Calculated properties

Within LDA (VWN), Y2Au2Ga [Cmmm, #65] is found to have a DOS near E_F (about ±0.2 eV) of 0.640 states/eV per atom. Within PET-OMat-S (machine-learned potential), Ca2InSn [P4/mmm, #123] (remark: without LO-TO splitting) is found to have a maximum zone-center phonon frequency (no LO-TO splitting) of 198 cm^-1. B3 AlSb (under biaxial strain of +1.5% in the (110) plane, other dimensions fixed) was studied in r2SCAN meta-GGA, where its calculated smallest valence-to-conduction band gap at the same k-point equals 1.704 eV. When unstrained AlSb (F-43m) is measured, the smallest direct gap is 2.3 eV. Within HSE06 hybrid DFT, ordered In0.75Al0.25Sb0.25As0.75 [Amm2, #38] is found to have a calculated band gap of 0.59 eV. Li2InI3 [P-4m2, #115] (P = 4 GPa) was studied in DD-RSH-CAM+SOC, where its calculated band gap equals 2.91 eV. NbMoPt4 [Pmmm, #47] was studied in r2SCAN meta-GGA (remark: without LO-TO splitting), where its maximum zone-center phonon frequency (no LO-TO splitting) equals 212 cm^-1. Within r2SCAN meta-GGA, Ge3C [R-3m, #166] is found to have a mass per unit volume of 5.438 g/cm3, a mean NN distance of 2.104 Å, an a of 3.648 Å, a c of 36.54 Å and an avg. NN distance at the C site (4 neighbors) of 2.042 Å. BaPbSe2 [P63/mmc, #194] was studied in HSE12+SOC, where its Debye temperature from elastic wave velocities equals 197.1 K.